crystal & symmetry & system & measured & method & atomic volume [A^3/atom] \\
\hline
Ca1 N10 Nb4 Ti2 & P21/m & - & - & r2SCAN & 12.1 \\
P1 Pt1 Sb1 & P213 & - & - & HSE06 & 18.8 \\
Cs1 Hf1 N9 Y3 Zr4 & P3m1 & - & - & r²SCAN+rVV10 & 13.8 \\
Ca1 Cu3 O8 Pt3 & R3 & - & - & r2SCAN & 11.5 \\
Al8 Re5 & I4/mmm & - & - & r2SCAN & 14.2 \\
wolframite-type nickel(II) molybdate & - & - & - & r²SCAN+U & 10.6 \\
Ca1 I4 Li1 Na1 & Pnma & - & - & r2SCAN & 37.5 \\
Ag4 Ti5 & P4/nmm & - & - & r2SCAN & 17.1 \\
Cd3 Zr2 & I4/mmm & - & - & PBEsol & 20.9 \\
Sc8Co2Ru & C2/m & - & - & r²SCAN+rVV10 & 19.2 \\
Tc4 Ti2 V3 & P-3m1 & - & - & r2SCAN & 14.1 \\
Sc4Te5Se & C2/m & - & - & r²SCAN+rVV10 & 28.5 \\
Bi2 O6 Rb3 Sc1 & P-3m1 & - & - & r2SCAN & 19.6 \\
FrLi3Al8Sb4Te8 & P1 & - & - & r²SCAN+D4 & 30.7 \\
Ba1 Co2 Ni3 O10 & C2/m & - & - & HSE06 & 13.0 \\
Cu2 I5 V1 & Pm & - & - & r2SCAN & 32.0 \\
MoSi2-type TaNi2 & - & - & volume 13.23 Å³/atom (diffraction) & PBEsol & 12.8 \\
Be15 Se16 Zn1 & C2/m & - & - & r2SCAN & 16.2 \\
I1 Pd5 Zn1 & P4/mmm & - & - & r2SCAN & 17.6 \\
Nb1 O3 Sr1 & P-1 & - & Nb1 O3 Sr1 (Pnma): volume 13.07 Å³/atom (diffraction) & r2SCAN & 14.3 \\
Cs2 Cu7 Sb2 & P321 & - & - & vdW-DF3-opt2 & 25.1 \\
GaTi2VO8 & Cmce & - & - & r²SCAN+rVV10 & 10.2 \\
Ba6 Bi1 Mg2 & P-62m & - & - & r²SCAN+rVV10 & 48.7 \\
Al4SnO8 & P-1 & - & - & r2SCAN & 10.4 \\
Si2(CN2)N2 & Aea2 & - & - & HSE06 & 13.2 \\
Ge1 Na1 Se4 Sr4 & P-4 & without spin polarization & - & r2SCAN & 30.1 \\
CsRh14Te2 & P4/mmm & - & - & r²SCAN+rVV10 & 17.3 \\
Ca6 Na1 O8 & P4/nmm & - & - & r²SCAN+U & 13.4 \\
F1 O2 Sb1 & C2/c & - & - & r²SCAN+rVV10 & 12.3 \\
ordered In2Se1.5S1.5 & I41md & - & - & r2SCAN & 26.4 \\
Nb3 S3 Te1 & P63/m & - & - & r²SCAN+rVV10 & 22.1 \\
BeGa2SnP4 & I-4 & - & - & r²SCAN+rVV10 & 19.9 \\